First-principles data

r²SCAN+D3(BJ)-ATM gives antimony selenobromide (SbSeBr) (#11) a formation energy of -0.55 eV/atom.

PBEsol predicts that Y2Co2Ga (#71) has a formation energy of -0.42 eV/atom.

HSE06 predicts that ZrPt3Si2 (P6/mmm) has a formation energy of -0.74 eV/atom.

OFR2 predicts that BaAuGe (#194) (remark: doubtful: it includes the strain energy of another functional's geometry) has a formation energy of -0.69 eV/atom.

r²SCAN+rVV10+SOC predicts that Mg2YZn4 (#139) has a formation energy of -0.23 eV/atom.

PBEsol gives ordered Mo0.5W0.5Au5 (#12) a formation energy of 0.29 eV/atom.

r2SCAN gives pentalithium gallate (Li5GaO4) (#10) a formation energy of -2.08 eV/atom.

MACE-MPA-0 (machine-learned potential) gives Cu3Zr2TiN6 (#12) a formation energy of -0.59 eV/atom.

PBEsol gives ScRh3 (#194) a formation energy of -0.56 eV/atom. Measurements on ScRh3 (Pm-3m) find a formation enthalpy of -207 kJ/mol (give or take 0.015, by direct synthesis calorimetry).

PET-OMat-S (machine-learned potential) predicts that ordered Ga0.2Al0.8N (#160) has a formation energy of -1.26 eV/atom.

PBEsol gives Cu2MgSiS4 (#121) a formation energy of -0.75 eV/atom.

SCAN predicts that Rb2Pt3Te4 (#69) (remark: doubtful: it includes the strain energy of another functional's geometry) has a formation energy of -0.73 eV/atom.